DFT results

DFT-PBEsol gives Ca3NiTiO6 (R-3c) a unit-cell edge length a of 9.210 Å, a lattice parameter c of 10.50 Å, a ρ of 4.170 g/cm3, a mean nearest-neighbour distance of 2.061 Å and a mean Ni–neighbor distance (6 nearest neighbors) of 2.139 Å. DFT (LDA) gives intermetallic Ti<sub>4</sub>TaNb<sub>2</sub>Al<sub>9</sub> (Pmmm) a unit-cell edge length a of 5.549 Å, a b-axis length of 5.552 Å and a lattice parameter c of 8.067 Å. DFT-r2SCAN gives Ga at the Si position (GaSi) (site 4 of 4) in ordered Sn<sub>0.1</sub>Si<sub>0.4</sub>Ge<sub>0.5</sub> (Cm) (1 in 12) a unit-cell edge length a of 13.31 Å, a b-axis length of 3.991 Å, a lattice parameter c of 9.795 Å, an average distance from the impurity site to the 4 nearest atoms of 2.443 Å and a relative variation of the volume per atom of 0.407 %. DFT-r2SCAN predicts that the titanium tantalum silicide TiTaSi<sub>4</sub> (P2<sub>1</sub>/m) has a unit-cell edge length a of 7.077 Å, a b-axis length of 3.577 Å and a lattice parameter c of 7.101 Å. DFT-PBE predicts that Pb at the P position (PbP) (site 1 of 4) in 2-manganese tetraphosphide (1 in 24) has a unit-cell edge length a of 5.200 Å, a b-axis length of 5.886 Å, a lattice parameter c of 5.916 Å, an average distance from the impurity site to the 4 nearest atoms of 2.510 Å and a relative variation of the volume per atom of 3.965 %. DFT-PBE gives intermetallic ScAuGa (P6<sub>3</sub>mc) a unit-cell edge length a of 4.450 Å, a lattice parameter c of 6.519 Å, a ρ of 9.256 g/cm3, a mean nearest-neighbour distance of 2.710 Å and a shortest nearest-neighbor distance of 2.583 Å. DFT-PBEsol gives Bi substituting for W in Ta2WMo (C2/m) (20% Bi) a unit-cell edge length a of 5.615 Å, a b-axis length of 9.049 Å, a lattice parameter c of 2.826 Å, an average distance from the impurity site to the 8 nearest atoms of 2.878 Å and a relative variation of the volume per atom of 2.506 %. PBE+D3(BJ) predicts that Mn at the Li position (MnLi) in LiH<sub>2</sub>N (P4<sub>2</sub>/ncm) (12.5% Mn) has a unit-cell edge length a of 3.595 Å, a lattice parameter c of 9.062 Å, an average distance from the impurity site to the 8 nearest atoms of 2.307 Å and a relative variation of the volume per atom of 5.167 %. DFT-PBEsol gives F at the O position (FO) in cobalt nickel oxide CoNiO<sub>2</sub> (R-3m) (12.5% F) (remark: not the ground state) a unit-cell edge length a of 2.882 Å, a lattice parameter c of 15.29 Å, an average distance from the impurity site to the 6 nearest atoms of 2.242 Å and a relative variation of the volume per atom of 3.866 %. DFT-PBEsol predicts that O substituting for N in rock-salt TiN (Fm-3m) (1 in 16) has a unit-cell edge length a of 4.209 Å, an average distance from the impurity site to the 6 nearest atoms of 2.200 Å and a relative variation of the volume per atom of 0.350 %. As measured, PdS2 (Pbca) has a = 5.46, b = 5.541, c = 7.531 Å (diffraction, on the paper's own axes) and a density of 4.71 g/cm³ (orthorhombic). r2SCAN+rVV10 gives orthorhombic palladium disulfide (Pbca) a unit-cell edge length a of 5.478 Å, a b-axis length of 5.560 Å, a lattice parameter c of 7.511 Å, a ρ of 4.952 g/cm3, a mean nearest-neighbour distance of 2.164 Å and a mean layer spacing of 3.755 Å. DFT-PBE predicts that P at the N position (PN) (site 2 of 6) in ordered In<sub>0.5</sub>Ga<sub>0.5</sub>N (P3m1) (1 in 18) has a unit-cell edge length a of 3.431 Å, a lattice parameter c of 16.91 Å, an average distance from the impurity site to the 4 nearest atoms of 2.374 Å and a relative variation of the volume per atom of 3.306 %.